Simulation summary

Q: What does GGA-PBEsol give for the (11-20) surface of Cd2Be2S3Te [P3m1] (7.8 Å film)?
A: The ionization energy is 5.4 eV.

Task: estimate the revPBE+D3(BJ) result for ordered Ba$_{0.5}$Sr$_{0.5}$ (0 1 0) [Cmmm, orthorhombic] (d$_{slab}$ = 13.4 Å) (remark: doubtful: it includes the strain energy of another functional's geometry).
Answer: E$_{surf}$ 0.5 J/m2

Task: estimate the HSE06@PBE result for Sn$_{2}$GeSeTe$_{2}$ (11$\bar{2}$0) [P3m1, trigonal] (d$_{slab}$ = 6.5 Å).
Answer: calculated VBM–CBM gap 0.9 eV

Q: What does GGA-PBEsol give for CoTiZrSi$_{2}$ (1 0 0) [I$\bar{4}$m2, tetragonal] (d$_{slab}$ = 3.8 Å)?
A: The net spin moment is 0.0 μ_B/atom.

Q: What does GGA-PBEsol give for the (11-20) surface of NbSiC2 [R3m] (6.4 Å film)?
A: The mean nearest-neighbor separation is 1.887 angstrom, the film thickness (nucleus to nucleus) is 4.835 angstrom and the minimum atomic pair distance r$_{min}$ is 1.802 angstrom.

Q: What does PET-OMat-S (machine-learned potential) give for the (010) surface of PdSe2 [Pa-3] (6.3 Å film)?
A: The E$_{surf}$ is 0.2 J/m2.

Task: estimate the PBE+D3(BJ) result for Zn₃SSeTe(010) [Cm] (6.1 Å thick).
Answer: conduction band minimum below the vacuum level 3.6 eV

Q: What does HSE06@PBE give for the (100) surface of LiAg3Cl4 [C2/m] (19.1 Å film)?
A: The calculated VBM–CBM gap is 3.0 eV.

Task: estimate the DFT-LDA result for Ru$_{5}$NbTi$_{4}$ (1 0 1) [P4/m, tetragonal] (d$_{slab}$ = 5.6 Å) (remark: doubtful: it includes the strain energy of another functional's geometry).
Answer: E$_{surf}$ 3.3 J/m2

Q: What does rev-vdW-DF2 give for a neutral W vacancy defect (site 1 of 3) in ordered W$_{0.75}$Mo$_{0.25}$Te$_{2}$ [Pmm2, orthorhombic] (periodic cell with 24 atoms)?
A: The mean radial displacement of the defect's first coordination shell (positive outward) is -0.075 angstrom and the largest displacement of a host atom is 0.109 angstrom.

Task: estimate the GGA-PBEsol result for NbTiSi$_{2}$ (0 1 0) [Immm, orthorhombic] (d$_{slab}$ = 8.9 Å).
Answer: N(E) within ~0.2 eV of E$_{F}$ 0.645 states/eV per atom

Task: estimate the MACE-MPA-0 (machine-learned potential) result for HfTi$_{2}$CN$_{2}$ [I4/mmm, tetragonal].
Answer: wavenumber of the lowest-lying optical phonon at the Brillouin zone centre (negative if imaginary) 167.8 1/cm

Task: estimate the MACE-MPA-0+D3(BJ) (machine-learned potential) result for CaSrPCl (1 1 0) [P4/mmm, tetragonal] (d$_{slab}$ = 9.1 Å).
Answer: E$_{surf}$ 0.5 J/m2

As measured, the (110) surface of ZnS (F-43m) has an electron affinity of 3.8 eV ((110) face, photoemission ionisation energy minus band gap).
Task: estimate the HSE06@PBE result for zinc blende ZnS (1 1 0) (d$_{slab}$ = 7.7 Å).
Answer: conduction band minimum below the vacuum level 3.3 eV

Task: estimate the GGA-PBEsol result for Pb$_{2}$Mg (11$\bar{2}$0) [P$\bar{6}$m2, hexagonal] (d$_{slab}$ = 5.2 Å).
Answer: N(E) within ~0.2 eV of E$_{F}$ 0.425 states/eV per atom

Task: estimate the DFT-LDA result for Al$_{4}$ZnNi (1 0 0) [I422, tetragonal] (d$_{slab}$ = 15.1 Å) (remark: doubtful: it includes the strain energy of another functional's geometry).
Answer: E$_{surf}$ 1.3 J/m2

Task: estimate the GGA-PBE result for a neutral Al vacancy defect (site 1 of 4) in ordered AlAs$_{0.75}$Sb$_{0.25}$ [P3m1, trigonal] (periodic cell with 32 atoms).
Answer: calculated largest spacing between adjacent energy levels near the Fermi level 0.745 eV and calculated highest occupied to lowest unoccupied eigenvalue gap 0.000 eV

Task: estimate the r²SCAN+D3(BJ) result for a Sb substitutional in trigonal Te (x_Sb = 3.7%).
Answer: calculated highest occupied to lowest unoccupied eigenvalue gap 0.000 eV

Task: estimate the AM05 result for a substitutional Cr impurity at the Mn site (site 2 of 2) in Mn$_{3}$Ca$_{2}$O$_{8}$ [C2/m, monoclinic] (1 out of 6) (remark: doubtful: it includes the strain energy of another functional's geometry).
Answer: energy of substitution -0.5 eV

Task: estimate the GGA-PBE result for Re substituting for Mo in Mo [Im-3m] (6.25% Re).
Answer: N(E) within ~0.4 eV of E$_{F}$ 0.700 states/eV per atom

Q: What does GGA-PBEsol give for a La substitutional in fcc Pa (1 out of 27) (remark: doubtful)?
A: The energy of substitution is 0.7 eV.

Q: What does r²SCAN+rVV10 give for a neutral Ge-on-Zr antisite (5-fold site) in Zr2V2GeSi [P4mm] (24-atom cell)?
A: The N(E) within ~0.4 eV of E$_{F}$ is 0.529 states/eV per atom.

Q: What does PET-OMAD-S (machine-learned potential) give for I substituting for S in NbWSSe3 [P3m1] (1 in 4) (remark: doubtful: it includes the strain energy of another functional's geometry)?
A: The energy of substitution is 1.5 eV.

Q: What does HSE06 hybrid DFT give for a neutral Ba vacancy defect in cubic perovskite ZrBaO$_{3}$ (periodic cell with 40 atoms) (remark: doubtful)?
A: The net μ$_{spin}$ per cell is 2 μ_B.

Task: estimate the HSE06@PBE result for ordered MgS$_{0.5}$Se$_{0.5}$ [Cm, monoclinic].
Answer: calculated largest spacing between adjacent energy levels near the Fermi level 3.855 eV and calculated highest occupied to lowest unoccupied eigenvalue gap 3.855 eV

Q: What does r2SCAN meta-GGA give for ordered Na$_{0.75}$Li$_{0.25}$F [Pm$\bar{3}$m, cubic] (remark: doubtful: the cell and its end members may not have kept one structure)?
A: The enthalpy of mixing ΔH$_{mix}$ from the Fm$\bar{3}$m end members LiF and NaF is 51.98 meV atom⁻¹.

Q: What does rev-vdW-DF2 give for an isolated sheet of Tl$_{3}$As$_{5}$O$_{9}$ [P31m, trigonal] (2 monolayers)?
A: The mean nearest-neighbor separation is 1.939 angstrom, the distance between the outermost atomic planes is 8.917 angstrom and the mean interlayer distance is 5.685 angstrom.

Q: What does GGA-PBE give for ordered Sn$_{0.5}$Ge$_{0.5}$ (10$\bar{1}$0) [P$\bar{3}$m1, trigonal] (3.8-Å-thick slab passivated with hydrogen)?
A: The calculated direct band gap is 0.381 eV.

Q: What does rev-vdW-DF2 give for an isolated sheet of ordered HfS$_{0.5}$Se$_{1.5}$ [Pm, monoclinic] (1L)?
A: The formation energy is -1.4 eV atom⁻¹.

Task: estimate the PET-OMat-S (machine-learned potential) result for a Ga substitutional in alpha-Sn (1 out of 32).
Answer: energy of substitution -0.1 eV

When CoSi2 (Fm-3m) is measured, the volume is 12.87 Å³/atom (diffraction).
Q: What does GGA-PBE give for fluorite-type CoSi$_{2}$?
A: The mean atomic volume is 13 Å³/atom.

Task: estimate the r2SCAN meta-GGA result for Pd$_{2}$Rh (0001) [P$\bar{3}$m1, trigonal] (d$_{slab}$ = 13.5 Å).
Answer: N(E) within ~0.2 eV of E$_{F}$ 2.004 states/eV per atom